First-principles data

Crystal & Space group & System & Functional & Remark & Result & expt. \\
\hline
HfTi2NbGe & I4/mmm & - & r2SCAN & - & mass density 8.19 g/cc; signed distance to the hull of all other phases (positive above) 28 meV per atom; E$_{coh}$ 5.63 eV atom⁻¹; density of states at the Fermi energy 0.80 per eV per atom & - \\
Ni$_2$IrSi & Imma, orthorhombic & - & r2SCAN & - & mass density 12.03 g/cc; E$_{coh}$ 5.69 eV atom⁻¹; density of states at the Fermi energy 0.538 per eV per atom & - \\
Y$_2$NiSi$_2$ & Amm2, orthorhombic & - & r2SCAN & - & volume 19.7 Å³/atom & - \\
Ti2B2C & R-3m & compare: mixture & PBEsol & - & GGA-PBEsol bandgap E$_g$ 0.00 eV & - \\
Hf$_2$TaB$_4$N & P6$_3$/mmc, hexagonal & - & the learned potential PET-MAD, at its own relaxed structure and not DFT's & - & average atomic volume at the MLIP-relaxed geometry 10.03 Å³/atom; formation energy E$_f$ from a purely MLIP-based relaxation -1.161 eV atom⁻¹; energy above the convex hull after relaxation with a machine-learned potential alone 33 meV per atom & - \\
Ba$_2$ThZrO$_6$ & C2/m, monoclinic & - & r2SCAN & - & volume 16.5 Å³/atom & - \\
Ca$_3$MgSe$_4$ & P4/mmm, tetragonal & - & r²SCAN+rVV10 & - & net spin moment 0.00 Bohr magnetons per atom & - \\
Li$_2$AuBi & F$\bar{4}$3m, cubic & - & r²SCAN+rVV10 & - & ΔE$_f$ -0.45 eV atom⁻¹ & - \\
aluminum orthoborate (AlBO$_3$) & Pbcn, orthorhombic & - & r²SCAN0 & - & volume 7.9 Å³/atom & AlBO3 (R-3c): volume 7.91 Å³/atom (diffraction) \\
Tl2SeO4 & Pnma & - & HSE06 & - & calculated smallest direct band-gap energy E$_g$,dir 4.80 eV; bandgap calculated with spin–orbit coupling (SOC) 4.55 eV; mass density 6.45 g/cc; signed distance to the hull of all other phases (positive above) -76 meV per atom & density 6.875 g/cm³ (orthorhombic, 298 K) \\
ZrTiSe4 & P2/m & - & r²SCAN+rVV10 & - & ΔE$_f$ -1.42 eV atom⁻¹ & - \\
OsOF$_3$ & I4/m, tetragonal & - & r²SCAN+rVV10 & - & largest atomic magnetic moment 0.87 Bohr magnetons; magnetisation μ$_{0M}$ 0.00 T; FM stabilisation energy against the most favourable competing order -43.9 meV per magnetic atom & - \\
Ta$_3$VTe$_2$ & P4mm, tetragonal & treated as non-magnetic & r²SCAN+rVV10 & - & mass density 11.29 g/cc; E$_{coh}$ 6.03 eV atom⁻¹; density of states at the Fermi energy 0.739 per eV per atom & - \\
Y2NiO4 & I4/mmm & - & r2SCAN & - & ΔE$_f$ -2.90 eV atom⁻¹ & - \\
Na4CdAs2 & R-3m & - & r²SCAN+rVV10 & - & volume 27.8 Å³/atom & - \\
Li4Ni5O10 & C2/m & - & r2SCAN & - & net spin moment 0.21 Bohr magnetons per atom & - \\
RbFeCl3 & I4132 & - & r2SCAN & - & largest atomic magnetic moment 3.53 Bohr magnetons; magnetisation μ$_{0M}$ 0.00 T & RbFeCl3 (P63/mmc): ordered moment 2 μB (for Fe, 1.6 K, neutron powder diffraction) \\
CrWO4 & I41md & - & r2SCAN & the magnetic order is undecided & largest atomic magnetic moment 2.47 Bohr magnetons; magnetisation μ$_{0M}$ 0.73 T; FM stabilisation energy against the most favourable competing order 1 meV per magnetic atom & - \\
LuScNi4 & F-43m & - & r2SCAN & - & calculated bandgap 0.00 eV & - \\
Sr$_2$Mn$_2$O$_5$ & Pbam, orthorhombic & double counting: following, kelvin: 600 & PBEsol+DMFT at 600 K & - & magnetic-ion share of the DOS at whichever edge of that gap has the smaller share 59 % & - \\
CrHfN & P4/nmm & no spin & r2SCAN & - & mass density 11.45 g/cc; E$_{coh}$ 6.02 eV atom⁻¹; density of states at the Fermi energy 0.50 per eV per atom & - \\
Li2MgSiS4 & Pmn21 & - & r²SCAN+rVV10 & - & volume 19.9 Å³/atom & - \\
CaMoF5 & C2/c & - & PBE & - & net spin moment 0.00 Bohr magnetons per atom & - \\
Li$_2$MnO$_2$ & Immm, orthorhombic & double counting: following, kelvin: 600 & PBEsol+DMFT at 600 K with no U on the anions & - & minimum of the magnetic-ion character at the VBM and at the CBM (DMFT, 0 if gapless or if the gap is set by a wide band) 0.0 % & - \\